monoclinic Sc₅Y₂N₇ [No. 12] / r2SCAN meta-GGA / calculated minimum vertical band gap: 0.954 eV
(010) orthorhombic-I ZrO₂ surface, 10.0 Å thick / HISS / calculated minimum vertical band gap: 5.953 eV [measured: bulk ZrO2 (monoclinic, P21/c): smallest direct gap 5.3 eV (electron energy loss spectroscopy)]
YAgS2 [C2/m], (001) surface, 12.2 Å film / HSE06 hybrid DFT / calculated minimum vertical band gap: 1.978 eV
(010) monoclinic Be₂MgSe₃ surface [No. 9], 5.8 Å thick / HSEsol / calculated minimum vertical band gap: 3.361 eV